Computed values

With DFT-PBE, we obtain for a sheet of TiSnSe4 a work function of 5.81 eV.
Calculations on rhombohedral PbZn4SeTe4 (space group R3m) with DFT-r2SCAN yield a calculated smallest direct gap of 1.112 eV.
Calculations on ZrMoN2 (space group R-3m) with DFT-PBEsol yield a volume of 10.8 Å³/atom.
With DFT-PBE, we obtain for tetragonal Ba3Fe2O5S (space group P4/mmm) (remark: doubtful: it includes the strain energy of another functional's geometry) a formation energy of -1.95 eV/atom.
Calculations on CsCl-type LuHg (space group Pm-3m) with DFT-PBEsol (remark: without LO-TO splitting) yield a highest zone-center phonon of 87 cm-1.
Calculations on orthorhombic Zn3SeTe2 (space group Imm2) with PET-OMat-S (machine-learned potential) yield a lowest optical phonon at the zone centre (negative if imaginary) of 49.70 cm⁻¹.
Calculations on cubic Na2YAuCl6 (space group Fm-3m) with DFT-HSE06 yield a calculated band gap of 3.26 eV.
With DFT-PBE, we obtain for tetragonal LiZnN (space group P4_2/mmc) a volume of 10.1 Å³/atom. Experimentally, LiZnN (F-43m) has a volume of 9.67 Å³/atom (diffraction).
With MACE-MPA-0 (machine-learned potential), we obtain for VNbO4 (space group Cmmm) (+2% biaxial strain in the (100) plane) a volume of 12.0 Å³/atom.
With DFT (LDA), we obtain for A-Gd2O3 (+1.6% uniaxial strain along [0001]) a calculated band gap of 2.68 eV. Experimentally, unstrained Gd2O3 (Ia-3) has a band gap of 5.2 eV.
With optB88-vdW, we obtain for Cr3Si-type Mo3Pt a density of states at the Fermi level of 0.794 states/eV per atom.
Calculations on orthorhombic Ba2Ir2N3F3 (space group Fmm2) with DFT-PBE yield a formation energy of -1.29 eV/atom.
With PBE+D3(BJ), we obtain for high quartz (SiO2) (-2% biaxial strain in the (0001) plane) a volume of 13.5 Å³/atom. As measured, unstrained SiO2 (P6222) has a volume of 13.23 Å³/atom (diffraction).
With DFT (LDA), we obtain for cubic Pb2SrIrO6 (space group Fm-3m) (at 3 GPa) a volume of 14.2 Å³/atom.
Calculations on rutile TiO2 (space group P4_2/mnm) (-1.5% biaxial strain in the (001) plane) with Buckingham (force field) yield an energy relative to the unstrained cell of 6.676 meV/atom and a mean in-plane stress, positive in tension of -7.197 GPa.
With DFT-PBEsol, we obtain for Fe5Co4Pt (space group P4/mmm) a lattice constant a of 2.755 Å, a lattice constant c of 15.13 Å, a density of 10.27 g/cm³ and a mean distance to the nearest neighbour of 2.441 Å.